{"compound": "NpOSe(1 0 0) surface", "space_group": "P4/nmm", "system": "film 3.8 angstroms in thickness", "method": "GGA-PBEsol", "remark": "doubtful: the result may have an error that comes from the set-up or the analysis", "maximum spin magnetic moment on a single atom [μ_B]": 2.669}
{"compound": "YMnC2", "space_group": "P63/mmc", "system": "(11-20) surface, 5.0 Å film", "method": "HISS", "remark": "doubtful: the result may have an error that comes from the set-up or the analysis", "maximum spin magnetic moment on a single atom [μ_B]": 3.322}
{"compound": "InAlPAs", "space_group": "Pmm2", "system": "neutral Al monovacancy (V_Al) (next to 4 As), 32 atoms per supercell", "method": "WC", "maximum spin magnetic moment on a single atom [μ_B]": 0.268}
{"compound": "Cs2CuMnCl6", "space_group": "I4/mmm", "system": "(100) surface, 7.2 Å film", "method": "GGA-PBEsol", "maximum spin magnetic moment on a single atom [μ_B]": 3.648}
{"compound": "rhombohedral NdOF", "method": "SOGGA", "maximum spin magnetic moment on a single atom [μ_B]": 2.833}
{"compound": "Li3TbBi2", "space_group": "P-3m1", "system": "(10-10) surface, 8.0 Å film", "method": "HSE", "maximum spin magnetic moment on a single atom [μ_B]": 6.081}
{"compound": "γ-Ni2SiO4", "method": "GAM", "maximum spin magnetic moment on a single atom [μ_B]": 1.534, "lab value": "Ni2SiO4 (Pnma): ordered moment 2.03 μB (for Ni, 2 K, neutron powder diffraction)"}
{"compound": "Cu2NiGeS4", "space_group": "Fmm2", "method": "optPBE-vdW", "remark": "doubtful", "maximum spin magnetic moment on a single atom [μ_B]": 0.337}
{"compound": "K3CrH6", "space_group": "Fm-3m", "method": "AM05", "maximum spin magnetic moment on a single atom [μ_B]": 2.944}
{"compound": "RuInI6", "space_group": "C2", "system": "two-dimensional structure, number of layers: 1", "method": "BEEF-vdW", "maximum spin magnetic moment on a single atom [μ_B]": 0.717}
{"compound": "MnO2", "space_group": "I4/m", "method": "GGA-PBEsol", "remark": "not the ground state", "maximum spin magnetic moment on a single atom [μ_B]": 2.550, "lab value": "MnO2 (rutile, P42/mnm): ordered moment 2.34 μB (for Mn, neutron scattering)"}
{"compound": "zircon GdVO4", "method": "SOGGA11", "maximum spin magnetic moment on a single atom [μ_B]": 6.783}
{"compound": "Na4FeO3", "space_group": "Cc", "method": "r²SCAN", "maximum spin magnetic moment on a single atom [μ_B]": 3.312}
{"compound": "La2ZnCrO6", "space_group": "R-3", "method": "PBEsol+U", "maximum spin magnetic moment on a single atom [μ_B]": 2.209}
{"compound": "Cd2CuP2O8(0 0 1) surface", "space_group": "P-1", "system": "film 6.5 angstroms in thickness", "method": "DFT-LDA", "maximum spin magnetic moment on a single atom [μ_B]": 0.000}
{"compound": "MnPt2Se6", "space_group": "C2/m", "system": "two-dimensional structure, number of layers: 1", "method": "HLE16", "maximum spin magnetic moment on a single atom [μ_B]": 4.027}